DFT results

Ag₃Au₃Sn₂ (R3m, no. 160) by PET-OMat-S (machine-learned potential) → volume 19.8 Å^3/atom
ordered Ga₀.₅Al₀.₅Sb (R3m, no. 160), ε_biax = -2.4% in the (0001) plane by PET-OMAD-S (machine-learned potential) → E_strain 11.74 meV/atom, mean in-plane stress σ_∥ (positive = tensile) -2.800 GPa
Si2GeN4 (P21/m) by PET-MAD-S 1.6 (machine-learned potential) → heat of formation -0.93 eV/atom
VFe2Sn (Ama2) by MACE-MPA-0 (machine-learned potential) → volume 14.3 Å^3/atom [experimental value: VFe2Sn (Fm-3m): volume 13.23 Å³/atom (diffraction)]
ordered InGa₀.₅Al₀.₅O₃ (R3, no. 146) by PBE+D4 → directionally averaged hole effective mass (harmonic mean) 1.670 m_e
TaVO₅ (Pm, no. 6) by DFT (PBE) → mass per unit volume 5.728 g/cc, mean nearest-neighbour (NN) spacing 1.830 angstrom, a-axis lattice constant 3.838 angstrom, unit cell dimension b 3.679 angstrom, lattice constant c 6.520 angstrom, interaxial angle β in the conventional cell 100.9 degrees
CrNi₃ (R-3m, no. 166), ε_biax = -3.6% in the (0001) plane by LDA (VWN) → average DOS within approximately ±0.2 eV of the Fermi level 1.700 states/eV per atom, average v_F 2.279 10⁵ m/s, maximum spin magnetic moment on a single atom 0.000 μB
C40 VSi₂ by DFT (PBE) → volume 12.8 Å^3/atom [experimental value: volume 12.82 Å³/atom (diffraction)]